DFT results

formula  symmetry  case  theory  remark  result  observed
Al3MnRu2  P4/mmm, no. 123  -  PBEsol+DMFT  -  maximum dynamically screened moment of a d shell in the paramagnetic state 2.732 μB; largest equal-time local magnetic moment of any d shell 3.043 μB  -
In2Zn  Fm-3m, no. 225  -  DFT (LDA)  doubtful  ⟨vF⟩ 13.59 10⁵ m/s  -
MnSb2Tb  P4/nmm, no. 129  +1.2% biaxial strain in the (001) plane  DFT-PBEsol  -  mean density of states in a window of roughly ±0.2 eV centred on EF 2.270 states/eV per atom; spin polarization P close to the Fermi level -63.98 %; highest spin magnetic moment among all atomic sites 5.800 μB; energy difference ΔE with respect to the unstrained lattice 2.544 meV atom⁻¹; average in-plane stress (tensile positive) 1.528 GPa  -
Au2CuSb  P4/mmm  on the lattice of Au2CuBi  WC  doubtful  mean density of states in a window of roughly ±0.2 eV centred on EF 0.283 states/eV per atom  -
Sb2TeO6  Aea2  -  DSH  -  calculated direct gap Eg,dir 2.079 eV; median optical excitation energy 8.159 eV  -
PbSnTe4Zn2  C2/m, no. 12  -  DFT-PBEsol  -  volume per atom 26.9 Å^3/atom  -
Zr2SSe3  -  sheet  DFT-PBEsol  -  valence band maximum below the vacuum level 5.62 eV  -
ScIn3N4  P-43m  -  PET-MAD-S 1.6 (machine-learned potential)  -  volume per atom 15.4 Å^3/atom  -
CuIn3  Pm-3m  -  DFT-PBEsol  -  mean density of states in a window of roughly ±0.2 eV centred on EF 0.446 states/eV per atom; ⟨vF⟩ 12.57 10⁵ m/s  -
Al4Au2La2PdPt  Amm2, no. 38  -  DFT (r2SCAN)  -  volume per atom 20.4 Å^3/atom  -
BaNb5O8  P4/m, no. 83  -  r2SCAN-L  -  volume per atom 12.9 Å^3/atom  -
Nb2O6W  C222, no. 21  -  MACE-MPA-0 (machine-learned potential)  -  G_Hill 18.70 GPa; Young's modulus (Voigt–Reuss–Hill average) 47.80 GPa; VRH Poisson's ratio 0.278; longitudinal wave velocity of the polycrystalline aggregate 3.809 km s⁻¹; aggregate shear-wave velocity VS 2.113 km s⁻¹; Debye temperature from elastic constants 256.0 K  -
Cu2O10P2U  C2/m, no. 12  +3% biaxial strain in the (010) plane  PBEsol+U+D3(BJ)  -  total magnetic moment per atom 0.00 μB per atom  -
CdPb2SnTe4  R3m, no. 160  -  DFT-PBEsol  -  cell parameter a 4.465 Å; c lattice constant 43.34 Å; ρ 7.694 g/cm^3; mean distance to the closest neighbouring atom 3.120 Å  -
FeIn5Ru4  P4/mmm, no. 123  at 5 GPa  DFT-PBEsol  -  mean density of states in a window of roughly ±0.2 eV centred on EF 1.098 states/eV per atom; spin polarization P close to the Fermi level -27.01 %; highest spin magnetic moment among all atomic sites 2.046 μB  -
Cd3Y  Cmcm, no. 63  at 2 GPa  DFT (LDA)  -  mean density of states in a window of roughly ±0.2 eV centred on EF 0.558 states/eV per atom  -
N-diniobium pentoxide  -  -2.4% biaxial strain in the (001) plane  BEEF-vdW  -  conduction-band effective mass 0.81 m0  Nb2O5 (α): electron mass 4 m_e (oxygen-deficient, n-type, Seebeck effect)
Ge2Si4Ti3  C2, no. 5  -  PET-OMAD-S (machine-learned potential)  without LO-TO splitting  highest optical phonon frequency at Γ 368 cm^-1  -
BaPd2Cd  Pmmn  -  DFT (r2SCAN)  -  formation energy per atom -0.56 eV atom⁻¹  -
manganese ditelluride  Cmce, no. 64  +1.6% biaxial strain in the (001) plane  hybrid DFT (HSE06)  -  highest spin magnetic moment among all atomic sites 3.898 μB  unstrained MnTe2 (Pa-3): ordered moment 4.28 μB (for Mn, at 4 K)
Ni7W  P-6m2, no. 187  +1.5% uniaxial strain along [1-100]  DFT (r2SCAN)  -  average lateral strain -0.459 %  -
Mo5Ti2  R-3m, no. 166  -  hybrid DFT (HSE06)  -  calculated electronic band gap 0.00 eV  -
AsNi6Ti  P4/mmm, no. 123  -  DFT-PBEsol  -  wavenumber of the lowest-lying optical phonon at the Brillouin zone centre (negative if imaginary) 131.5 cm^-1  -
PtV3  Pm-3m, no. 221  -  DFT (r2SCAN)  -  formation energy per atom -0.27 eV atom⁻¹  -
CaCd2P2  P-3m1, no. 164  +2% biaxial strain in the (0001) plane, other dimensions held  PET-MAD-S 1.6 (machine-learned potential)  -  energy difference ΔE with respect to the unstrained lattice 8.332 meV atom⁻¹; average in-plane stress (tensile positive) 2.852 GPa  -
W2Pt4Ni3  C2/m  -1.2% uniaxial strain along [100]  DFT-PBEsol  -  mean density of states in a window of roughly ±0.2 eV centred on EF 0.463 states/eV per atom; energy difference ΔE with respect to the unstrained lattice 1.910 meV atom⁻¹; uniaxial normal stress (compression negative) -3.709 GPa  -
AlCo2Ti2  Immm, no. 71  -  vdW-DF3-opt1  -  mean density of states in a window of roughly ±0.2 eV centred on EF 0.692 states/eV per atom  -
AuW3  Pm-3n, no. 223  +1.6% uniaxial strain along [111], other dimensions held  HISS  -  calculated electronic band gap 0.00 eV  -
PdNi2Ag2In  P3m1  on the lattice of PdNi2Cu2In  WC  -  calculated electronic band gap 0.00 eV  -
BaO12Sc2Te4  P-1, no. 2  -1.2% uniaxial strain along [100]  sX-LDA  -  calculated electronic band gap 4.43 eV  -
AlGa4InN6  Pmm2, no. 25  -  DFT-PBEsol  -  calculated electronic band gap 1.32 eV  -
RuIrCo4  C2/m  -  DFT (LDA)  doubtful: it includes the strain energy of another functional's geometry  formation energy per atom 0.54 eV atom⁻¹  -